HISS run on Hf6AlGaN (hafnium aluminum gallium nitride) (P3m1) finished: volume = 18.4 Å³ per atom
MACE-MPA-0 (machine-learned potential) run on CuAuAl2Se4 (copper gold aluminum selenide) (I-4) finished: volume = 23.6 Å³ per atom
vdW-DF3-opt1 run on C5H2BrI2N (P21/c) finished: volume = 17.4 Å³ per atom [experiment: volume = 18.93 Å³/atom (299 K, diffraction)]
PBEsol run on Rb2Pt3S4 (Fmmm), -2% biaxial strain in the (001) plane finished: volume = 24.2 Å³ per atom [experiment: unstrained Rb2Pt3S4 (Fmmm): volume = 25.59 Å³/atom (diffraction)]
PBEsol run on Hf2S (hafnium sulfide) (P63/mmc), uniaxial [1-100] strain of -2.4% finished: volume = 18.7 Å³ per atom
optB86b-vdW run on RbCoF3 (rubidium cobalt fluoride) (P4/mmm) finished: volume = 13.8 Å³ per atom
MACE-MPA-0 (machine-learned potential) run on Hf-Ag-Au-Cu compound Hf4Ag3AuCu16 (P-43m), 1.5 GPa finished: volume = 13.9 Å³ per atom
SevenNet-l3i5 (machine-learned potential) run on double perovskite Ba2MgWO6 (Fm-3m) finished: volume = 14.0 Å³ per atom [experiment: volume = 13.32 Å³/atom (diffraction)]
PET-OMat-S (machine-learned potential) run on RuCo2Ni (Cm) finished: volume = 11.6 Å³ per atom
r2SCAN run on SnPbSSe (P2/m) finished: volume = 27.0 Å³ per atom
MACE-MPA-0 (machine-learned potential) run on Mn-Co compound Mn3Co13 (Cmm2) finished: volume = 10.9 Å³ per atom
rev-vdW-DF2 run on PtNb2S6 (platinum niobium sulfide) (C2/m), 3 GPa finished: volume = 18.0 Å³ per atom
rev-vdW-DF2 run on Ga3Se2S (P3m1), at 3 GPa finished: volume = 22.0 Å³ per atom
r2SCAN run on Ba2TiSnO6 (Fm-3m) finished: volume = 13.4 Å³ per atom
SevenNet-l3i5 (machine-learned potential) run on Y4CoTe3 (yttrium cobalt telluride) (Cmmm) finished: volume = 28.4 Å³ per atom
r2SCAN run on LiBi4Sb3O14 (C2/c) finished: volume = 13.4 Å³ per atom
PBEsol run on Hf-Fe-Cu compound HfFe4Cu (F-43m) finished: volume = 12.3 Å³ per atom
SCAN run on PbO (lead oxide) (Pm-3m) finished: volume = 16.0 Å³ per atom [experiment: PbO (P4/nmm): volume = 19.64 Å³/atom (2 K, diffraction)]
r2SCAN run on SrTiNiAs2 (strontium titanium nickel arsenide) (F222) finished: volume = 20.5 Å³ per atom
PET-MAD-S 1.6+D3(BJ) (machine-learned potential) run on C6H2F4O2 (P21/c), biaxially strained by +2% in the (010) plane finished: volume = 10.7 Å³ per atom
PBEsol run on Ga2AlB2P5 (R3m), uniaxial [0001] strain of -1% finished: volume = 16.5 Å³ per atom
WC run on Cs2PdH6 (cesium palladium hydride) (Fm-3m) finished: volume = 19.5 Å³ per atom
EAM (force field) run on W-Ni compound W7Ni (Im-3m) finished: volume = 15.5 Å³ per atom
PET-OMat-S (machine-learned potential) run on Pt-Ni-Cu compound Pt2NiCu5 (C2/m) finished: volume = 13.0 Å³ per atom